Calculations on a molybdenum substitutional on vanadium (Mo_V) in VSe (vanadium monoselenide) [Cmcm] (substituted fraction x = 1/16) with PBEsol yield a total magnetization of the cell of 1 μB and a highest spin magnetic moment among all atomic sites of 2.003 μB.
Calculations on Sc2Ge [P4/nmm] with PBEsol yield an elastic stiffness constant C33 of 209.2 GPa, an elastic stiffness constant C44 of 54.77 GPa, a Hill-averaged Poisson ratio of 0.234, a polycrystalline longitudinal sound velocity of 5.872 km s⁻¹, an isotropic aggregate VS of 3.462 km s⁻¹ and a ΘD (elastic) of 420.8 K.
In the lab, undoped ZnTiO3 (R-3) shows a band gap of 3.06 eV. With HSE06, we obtain for a chromium substitutional on zinc (Cr_Zn) in LN-type zinc metatitanate (substituted fraction x = 1/8) a computed largest gap near EF of 3.594 eV, a computed electronic gap between occupied and empty levels of 0.000 eV, a total magnetization of the cell of 4 μB and a highest spin magnetic moment among all atomic sites of 2.705 μB.
Calculations on an arsenic substitutional on silicon (As_Si) (next to 5 Hf, 3 Pd and 1 Si) in Hf2PdSi2 [C2/m] (substituted fraction x = 1/12) with HSE06 (remark: doubtful: it includes the strain energy of another functional's geometry) yield a substitution energy of 0.5 eV.
Calculations on Sc3Ir6Al2Ga19 [P1] (far pair) with PET-OMAD-S (machine-learned potential) (remark: doubtful: the cells may differ in a second way, such as a distortion that only some of them made, so their differences needn't come from the stated change) yield a defect–defect interaction energy (negative if attractive) of -0.289 eV.
Calculations on the (100) surface of HfMoN2 [Pnma] (slab thickness = 8.1 Å) with PBEsol yield a density of states within about 0.2 eV of the Fermi energy of 0.347 states/eV per atom.
Calculations on a neutral Te-on-Cd antisite (next to 4 Se) in CdHgSeTe [P3m1] (32-atom cell, from the pure elements) with PBEsol yield an E_form of 2.1 eV.
Calculations on a neutral cesium vacancy (V_Cs) in Cs2TiP2 [Ibam] (30-atom supercell, elemental reference states) with r2SCAN yield an E_form of 1.9 eV.
With HSE06, we obtain for a neutral fluorine vacancy (V_F) (next to 1 Cr) in weberite-type Na2NiCrF7 (44-atom supercell, elemental reference states) (remark: not the ground state; doubtful: it includes the strain energy of another functional's geometry) an E_form of 4.9 eV.
With PBEsol+SOC, we obtain for RuRhNi2Al4 [P4/mmm] a density of states within about 0.4 eV of the Fermi energy of 0.446 states/eV per atom.
With r2SCAN, we obtain for the (100) surface of Mg5Zn4 [I4/mmm] (slab thickness = 4.4 Å) (remark: doubtful) a work function Φ of 3.7 eV.
With PBEsol+DMFT, we obtain for MnCu2Ga [Fm-3m] a computed bandgap of 0.0 eV.
With r2SCAN, we obtain for Ni substituting for Pd in Sr2PdAuIn4 [Amm2] (1 in 4) a substitution energy of 1.2 eV.
Experiment gives Fe2P2O7 (P21/c) a volume of 10.37 Å³/atom (296 K, diffraction). Calculations on Fe2P2O7 (iron(II) pyrophosphate) [P2_1/c] with r2SCAN yield a mean atomic volume of 11 Å³ per atom.
Calculations on Cd substituting for In (3-fold site) in In2S [R-3m] (1 in 16) with r2SCAN yield a substitution energy of -0.2 eV.
With rev-vdW-DF2, we obtain for Ca2Pd6As3 [P-62m] (remark: doubtful: it includes the strain energy of another functional's geometry) a ΔHf of -0.7 eV/atom.
Calculations on the (100) surface of Au9Sn [C2/m] (slab thickness = 14.0 Å) with r2SCAN (remark: doubtful) yield a density of states within about 0.2 eV of the Fermi energy of 0.266 states/eV per atom.
With PBEsol, we obtain for SrAu2SnS4 [I222] a bulk elastic modulus of 30 GPa.
Calculations on a neutral silicon vacancy (V_Si) in TiPtSi [P6_3mc] (36-site supercell) with mBEEF yield a density of states within about 0.4 eV of the Fermi energy of 0.434 states/eV per atom.
Calculations on a neutral Mg-on-Al antisite in MgInAl [I4mm] (27-atom cell, from the pure elements) with r2SCAN yield an E_form of -0.3 eV.
Calculations on W5RuIr4 [P4/mmm] with PET-OMat-S (machine-learned potential) yield a ΔHf of -0.2 eV/atom.
Calculations on an arsenic substitutional on tantalum (As_Ta) in theta-tantalum mononitride [P-6m2] (substituted fraction x = 1/18) with optB88-vdW (remark: doubtful: it includes the strain energy of another functional's geometry) yield a substitution energy of 5.3 eV.
Calculations on a neutral strontium vacancy (V_Sr) in ordered Sr0.5Ca0.5S0.5Se0.5 [R3m] (28-site supercell) with r2SCAN (remark: doubtful: the moment doesn't fit the electron count, so bands are partly filled on this k-mesh) yield a total magnetization of the cell of 1.778 μB and a highest spin magnetic moment among all atomic sites of 0.307 μB.
With HSE06, we obtain for the (110) surface of HoVO4 (holmium orthovanadate) [I4_1/amd] (slab thickness = 10.0 Å) an electron affinity of 4.4 eV.
With HSE06, we obtain for the (11-20) surface of LaSnSbO6 [P312] (slab thickness = 5.3 Å) a computed Eg^dir of 3.998 eV.
Calculations on neutral hydrogen at an interstitial site (H_i) in ZrRhAs [P31m] (27-site supercell) with SCAN+rVV10 yield a density of states within about 0.4 eV of the Fermi energy of 0.445 states/eV per atom.
Calculations on a neutral Ga vacancy in Mg3Ga [P-6m2] (48-atom cell) with HSE06 yield a density of states within about 0.4 eV of the Fermi energy of 0.337 states/eV per atom.
With PBEsol, we obtain for the (101) surface of Zr4NiGa [P4/mcc] (slab thickness = 6.1 Å) a density of states within about 0.2 eV of the Fermi energy of 1.300 states/eV per atom.
Calculations on a thin film exposing the (10-10) face of AuGa (about 10 Å thick, with lead in place of the outermost gallium) with LDA yield a work function Φ of 4.1 eV.
Calculations on the (100) surface of In6P5As [C2] (slab thickness = 18.8 Å) with r2SCAN yield a valence band maximum below the vacuum level of 5.3 eV.
With r2SCAN, we obtain for the (10-10) surface of Mg3PdGa2Al3 [P-62m] (slab thickness = 17.8 Å) a density of states within about 0.2 eV of the Fermi energy of 0.350 states/eV per atom.
With PBEsol, we obtain for W substituting for Nb in Cu3Nb2O8 [P-1] (1 in 4) (remark: not the ground state) a density of states within about 0.4 eV of the Fermi energy of 0.279 states/eV per atom, a spin polarisation near the Fermi level of -52.06 %, a total magnetization of the cell of 4.99 μB and a highest spin magnetic moment among all atomic sites of 0.575 μB.